Simulation summary

crystal; symmetry; case; measured; functional; result
N6O2S; C2/c; -; volume = 14.70 Å³/atom (150 K, diffraction); r2SCAN+rVV10; mean atomic volume 14.1 A^3/atom
RbFe2As2 (rubidium iron arsenide); I4/mmm; -; -; r2SCAN meta-GGA; formation energy -0.40 eV per atom
Si8Se7S; P-1; -; -; r2SCAN+D4; mean atomic volume 21.7 A^3/atom
Y32AlN32; P-43m; no spin; -; r2SCAN meta-GGA; formation energy -1.86 eV per atom
intermetallic Mn2Fe7; P-3m1; S_i; -; r2SCAN meta-GGA; "binding energy of an extra sulfur atom to the host lattice -0.64 eV; volume change on inserting one S atom 13.9 Å3; change in the cell's net magnetic moment due to a single sulfur interstitial -1.13 Bohr magnetons"
Sb3SeZr5; P63/mcm; -; -; DFT (PBEsol); formation energy -0.94 eV per atom
AgTe5 (silver telluride); Cmcm; (023) slab; -; r2SCAN+rVV10; surface energy 0.36 J/m2
MoZn7; Fm-3m; (100) surface; -; r2SCAN meta-GGA; vacuum work function 4.33 eV